Simulation summary

GGA-PBEsol gives BaO<sub>6</sub>SnTi<sub>2</sub> (P4/mmm) a volume of 12 Å³/atom.
PBE+U gives PrFeO3 (Pnma) a volume of 12 Å³/atom. Experiment gives PrFeO3 (Pnma) a volume of 11.90 Å³/atom (diffraction).
GGA-PBE predicts that Al<sub>9</sub>Ca<sub>3</sub>MnSi<sub>5</sub> (P-62m) has a volume of 18 Å³/atom.
MACE-MPA-0 (machine-learned potential) gives Co2NiPtGe2Si2 (Pmm2) (remark: doubtful) a volume of 13 Å³/atom.
PET-OMAD-S+D3(BJ) (machine-learned potential) predicts that matlockite-type BaClF (at a pressure of 1.5 GPa) has a volume of 21 Å³/atom. As measured, BaClF (P4/nmm) at ambient pressure has a volume of 23.56 Å³/atom (diffraction).
GGA-PBEsol gives Pb3Ti2SnO9 (P4mm) a volume of 13 Å³/atom.
GGA-PBEsol predicts that BrK<sub>10</sub>N<sub>3</sub> (P-6m2) has a volume of 36 Å³/atom.
LDA predicts that ordered Ge<sub>0.1</sub>Si<sub>0.9</sub> (I-4m2) has a volume of 20 Å³/atom.
GGA-PBE gives CoRh (P-3m1) a volume of 13 Å³/atom.
r²SCAN predicts that Al<sub>6</sub>Cu<sub>5</sub>Rh (Pmmm) has a volume of 13 Å³/atom.
rigid-ion Morse (force field) predicts that cubic barium titanate (Pm-3m) (at a pressure of 2 GPa) has a volume of 13 Å³/atom. Measurements on BaTiO3 (Pm-3m) at ambient pressure find a volume of 12.86 Å³/atom (diffraction).
GGA-PBE predicts that Sn4Se5S3 (Cm) has a volume of 27 Å³/atom.
GGA-PBE gives SSeSn<sub>5</sub>Te<sub>3</sub> (I4mm) (biaxially strained by +1% in the (110) plane) a volume of 31 Å³/atom.
SCAN gives Ag5InSn2 (Pmm2) (at 4 GPa) a volume of 19 Å³/atom.
PBE+SOC gives Cs2CdHgCl6 (Fm-3m) a volume of 31 Å³/atom.
GGA-PBEsol gives alpha-quartz germanium dioxide a volume of 14 Å³/atom. When it is measured, the volume is 13.53 Å³/atom (diffraction).